Calculated properties

| Compound | Space group | Case | Theory | Volume per atom [Å³/atom] | measured |
|---|---|---|---|---|---|
| Ba2Li2STeF2 | P4mm | - | DFT-r2SCAN | 22 | - |
| RbSbH6 | Pmmm | at 2.5 GPa | optB88-vdW | 14 | - |
| orthorhombic aluminium selenide (Al2Se3) | Pna21 | uniaxial [100] strain of +1.6% | DFT-PBEsol | 22 | unstrained Al2Se3 (Cc): volume 24.63 Å³/atom (diffraction) |
| cubic TiV4Cr | F-43m | - | DFT-HSE06 | 14 | - |
| monoclinic Mg2Ta2O7 | C2/m | - | DFT-r2SCAN | 14 | - |
| monoclinic BaFe2Sb4O14 | C2/c | - | DFT-PBEsol | 14 | - |
| hexagonal ScNi3Ga2 | P63/mmc | uniaxial [0001] strain of -3% | DFT-PBEsol | 13 | - |
| tetragonal ZrMn3Pd12 | P4/mmm | - | DFT-r2SCAN | 15 | - |
| MoIr2Co | Cmcm | -0.75% biaxial strain in the (001) plane | DFT-r2SCAN | 13 | - |
| hexagonal silicon dioxide (SiO2) | P6322 | uniaxial [11-20] strain of -1.6% | DFT-HSE06 | 16 | unstrained SiO2 (P3221): volume 12.56 Å³/atom (298 K, diffraction) |
| triclinic Cd2Hg4Se3S3 | P1 | (010)-plane biaxial strain: +2% | DFT-HSE06 | 28 | - |
| Gd2BiO2 | I4/mmm | - | CHGNet 0.3.0 (machine-learned potential) | 21 | - |
| Hf5Se9Te | P3m1 | +1% biaxial strain in the (0001) plane | rev-vdW-DF2 | 26 | - |
| monoclinic PbTiAs2O8 | C2/m | (010)-plane biaxial strain: +3% | DFT-r2SCAN | 15 | - |
| trigonal Hf2TiW3C2 | P3m1 | - | PET-OMat-S (machine-learned potential) | 15 | - |
| Cr4Sn | I4/m | - | HSEsol+SOC | 12 | - |